{"compound": "HfTiZr2O2", "space_group": "P1, no. 1", "system": "at 1.5 GPa", "method": "MACE-MPA-0 (machine-learned potential)", "volume [Å³ per atom]": 14.9}
{"compound": "ordered Sn0.5Ge0.5Pb2", "space_group": "P-3m1, no. 164", "system": "at 3 GPa", "method": "GGA-PBEsol", "volume [Å³ per atom]": 34.1}
{"compound": "SiSe2", "space_group": "P-3m1, no. 164", "lab value": "SiSe2 (Ibam): volume 28.28 Å³/atom (diffraction)", "method": "BEEF-vdW", "remark": "doubtful: it relaxed to a cell whose proportions differ from the given one's by over 8%", "volume [Å³ per atom]": 23.7}
{"compound": "GaAl4SbAs4", "space_group": "Imm2, no. 44", "method": "HLE17", "hole mass (harmonic mean over directions) [m_e]": 0.362}
{"compound": "Ag2MnSeO6", "space_group": "R3", "method": "LAK", "remark": "doubtful", "hole mass (harmonic mean over directions) [m_e]": 2.156}
{"compound": "CaLaIr4As4", "space_group": "P4/mmm", "system": "+4.5% biaxial strain in the (001) plane", "method": "GGA-PBEsol", "volume [Å³ per atom]": 19.1}
{"compound": "CoPd4Ni2Cu", "space_group": "P4mm, no. 99", "system": "+1% biaxial strain in the (001) plane", "method": "HSE", "remark": "doubtful: it relaxed to a cell whose proportions differ from the given one's by over 8%", "calculated band gap [eV]": 0.00}
{"compound": "A7 P", "space_group": "R-3m, no. 166", "lab value": "P (cubic): refractive index 2.12 (at 589 nm)", "method": "rev-vdW-DF2", "reflectance at 589 nm [%]": 60.77, "refractive index at 589 nm": 4.545, "extinction coefficient at 589 nm": 3.950, "refractive index at 193 nm": 1.024, "extinction coefficient at 193 nm": 3.048}